{"formula": "tetragonal TiSn2O4", "sg": "P42/mbc", "xc": "PBEsol", "calculated band-gap energy [eV]": 1.01, "experimental value": "optical gap 1.5 eV (roughly, the onset of the photovoltage, at an unstated temperature, by surface photovoltage spectroscopy, on a powder)"}
{"formula": "tetragonal CdCu2GeTe4", "sg": "I-4", "case": "-4.5% biaxial strain in the (001) plane", "xc": "HSEsol", "calculated band-gap energy [eV]": 0.29}
{"formula": "rhombohedral Cr2VAl2N5", "sg": "R3m", "case": "on the lattice of Hf2VCr2N5", "xc": "PBEsol", "remark": "doubtful", "calculated band-gap energy [eV]": 0.00}
{"formula": "TlSe-type GaInTe2", "case": "+2% uniaxial strain along [100]", "xc": "HSE06", "calculated band-gap energy [eV]": 0.26}
{"formula": "trigonal SiC", "sg": "P-3m1", "xc": "evGW@r²SCAN", "remark": "doubtful", "calculated band-gap energy [eV]": 2.14, "experimental value": "SiC (4H, P63mc): band gap 3.26 eV (below 5 K)"}
{"formula": "trigonal Nb2SSeTe2", "sg": "P3m1", "case": "P3m1 order with 27% unlike pairs", "xc": "r²SCAN", "calculated band-gap energy [eV]": 0.00}
{"formula": "trigonal CdS", "sg": "P3121", "xc": "r²SCAN", "remark": "doubtful", "calculated band-gap energy [eV]": 1.04, "experimental value": "CdS (P63mc): band gap 2.53 eV (298 K)"}
{"formula": "rhombohedral TaZrHfSe6", "sg": "R3", "xc": "LDA", "calculated band-gap energy [eV]": 0.00}
{"formula": "orthorhombic Ru6NbSi5", "sg": "Cmmm", "xc": "HSE03", "calculated band-gap energy [eV]": 0.00}
{"formula": "monoclinic Mo4SSe3Te4", "sg": "Cm", "xc": "LDA", "calculated band-gap energy [eV]": 0.52}
{"formula": "tetragonal BiNi2Mn", "sg": "P4/mmm", "xc": "r²SCAN", "calculated band-gap energy [eV]": 0.00}
{"formula": "rhombohedral Zn2Cd3STe4", "sg": "R3m", "xc": "HISS", "calculated band-gap energy [eV]": 1.32}
{"formula": "Zr2Mo2CrC5", "sg": "R3m", "case": "-1% uniaxial strain along [0001]", "xc": "HSE06", "calculated band-gap energy [eV]": 0.00}
{"formula": "Mg4Rh2PtAu", "sg": "R-3m", "case": "-0.5% biaxial strain in the (0001) plane", "xc": "PBEsol", "calculated band-gap energy [eV]": 0.00}
{"formula": "tetragonal Pb3GaIr4La2", "sg": "P-4m2", "xc": "LDA", "calculated band-gap energy [eV]": 0.00}
{"formula": "AsOF", "sg": "Cc", "case": "+3% biaxial strain in the (100) plane", "xc": "TASK", "calculated band-gap energy [eV]": 5.60}
{"formula": "K3RbCdP2", "sg": "R3m", "xc": "M06-SX", "calculated band-gap energy [eV]": 1.23}
{"formula": "trigonal Pd12TiZr3", "sg": "P-3m1", "xc": "r²SCAN+D3(BJ)-ATM", "calculated band-gap energy [eV]": 0.00}
{"formula": "tetragonal Ag2CoY3", "sg": "P4/mmm", "xc": "r²SCAN", "calculated band-gap energy [eV]": 0.00}
{"formula": "PbGe2SSe2", "sg": "Imm2", "xc": "revPBE0", "calculated band-gap energy [eV]": 1.32}
{"formula": "ZnTe", "sg": "R3m", "xc": "LDA", "calculated band-gap energy [eV]": 1.30, "experimental value": "ZnTe (F-43m): band gap 2.26 eV (bulk)"}
{"formula": "L12 AlFe3", "xc": "HSE06", "calculated band-gap energy [eV]": 0.00, "experimental value": "AlFe3 (Fm-3m): band gap 0 eV (metallic, no gap)"}
{"formula": "tetragonal Al4Ta2Zr", "sg": "I4/mmm", "xc": "AM05", "calculated band-gap energy [eV]": 0.00}
{"formula": "monoclinic AuAsTe", "sg": "C2/c", "xc": "HISS", "calculated band-gap energy [eV]": 1.18}